Calculated properties

Ba2 La1 Nb1 O6 [C2/m, No. 12], neutral O vacancy (V_O) (3-fold site), 30-atom cell, chemical potentials of the pure elements
functional: MACE-MPA-0 (machine-learned potential)
defect formation energy: 5.3 eV

ordered Sn0.25Ge0.75 [P3m1, No. 156], neutral Sn-on-Ge antisite defect (Sn_Ge) (site 2 of 6), 32-atom supercell, Ge-rich conditions
functional: DFT (PBE)
defect formation energy: -0.2 eV

ordered BiSbS1.5Te1.5, sheet
functional: DFT (PBE)
lattice constant a: 4.165 Å
lattice constant b: 7.253 Å
height between the outermost atoms: 7.413 Å

ordered Mg0.5Zn0.5O(010) [Cm, No. 8], 8.2 Å thick film
functional: DFT (r2SCAN)
calculated band gap: 2.6 eV
observed: Mg0.5Zn0.5O (alloy, P63mc): band gap 4.5 eV (film)

Ni1 Pt1 Si2(110) [P4mm, No. 99], 4.6 Å thick film
functional: DFT (PBEsol)
surface energy: 1.0 J/m2

zinc-blende Si0.5Ge0.5(110), 17.7 Å thick hydrogen-passivated film
functional: HSE06@PBE
ionization energy: 4.7 eV

orthorhombic germanium selenide, sheet, 3L
functional: WC
calculated band gap: 0.9 eV
observed: GeSe (Pnma): band gap 1.26 eV (nanostructure, 4 layers, diffuse reflectance)

MoSe2, sheet
functional: revPBE
calculated band gap: 0.0 eV

indium monoselenide [Pnnm, No. 58]
functional: PBE0@PBE
calculated band gap: 2.1 eV
observed: InSe (phase not stated): band gap 1.32 eV (0 K)

ordered Sn0.2Si0.3Ge0.5 [Cm, No. 8], neutral Si vacancy (V_Si) (site 1 of 2), 30-atom supercell
functional: DFT (r2SCAN)
calculated gap between filled and empty levels: 0.000 eV

InSbSeTe2 [R3m], sheet, 1 layer
functional: PET-MAD-S 1.6+D3(BJ) (machine-learned potential)
cleavage energy: 0.4 J/m2

ordered AlP0.25Sb0.5As0.25 [Pmm2, No. 25]
functional: DFT (r2SCAN)
calculated band gap: 1.0 eV

Fe1 Pd1 Si4 [R-3m, No. 166], neutral Fe vacancy (V_Fe), 24-atom supercell
functional: LDA (VWN)
density of states within about 0.4 eV of the Fermi level: 0.377 states/eV per atom

In1 Ti1(11-20) [P-6m2, No. 187], 9.3 Å thick film
functional: DFT (PBEsol)
work function: 3.8 eV

Ge1 Hf1 Te4(110) [Cmc21, No. 36], 7.7 Å thick film
functional: DFT (PBE)
remark: doubtful: it includes the strain energy of another functional's geometry
surface energy: 0.5 J/m2

germanium(110) [Ia-3, No. 206], 9.8 Å thick hydrogen-passivated film
functional: DFT (r2SCAN)
ionization energy: 4.4 eV

Nb1 O4 Ti1 [I-4m2, No. 119]
functional: DFT (PBE)
volume: 13 Å³/atom

MgAg5Cd4 [P4/mmm]
functional: SevenNet-l3i5 (machine-learned potential)
remark: doubtful: it relaxed to a cell whose proportions differ from the given one's by over 8%
energy of formation: -0.1 eV/atom

ordered Hg0.5Zn0.5S [P3m1, No. 156]
functional: DFT (PBEsol)
bulk modulus: 66 GPa

ordered Sn0.125Si0.375Ge0.5 [P-43m, No. 215], substitutional Sb on the Sn site (Sb_Sn), substitution level 1/4
functional: DFT (PBEsol)
substitution energy: 0.6 eV

C3 Mo1 W2 [R32, No. 155]
functional: DFT (PBEsol)
remark: doubtful: it includes the strain energy of another functional's geometry
energy of mixing from WC and MoC in the P-6m2 structure: -0.659 meV/atom

ordered PtS0.5Se1.5 [P3m1, No. 156]
functional: DFT (r2SCAN)
density of states within about 0.4 eV of the Fermi level: 0.192 states/eV per atom

Al1 Ga1 Se3(010) [Cm, No. 8], 3.8 Å thick film
functional: vdW-DF
ionization energy: 5.0 eV

As1 In3 P2 [I-4m2, No. 119]
functional: DFT (PBEsol)
shear modulus (Hill average): 30.25 GPa
Young's modulus (Hill average): 78.24 GPa
elastic constant C11: 110.3 GPa
elastic constant C12: 29.11 GPa
elastic constant C13: 49.85 GPa
elastic constant C33: 89.37 GPa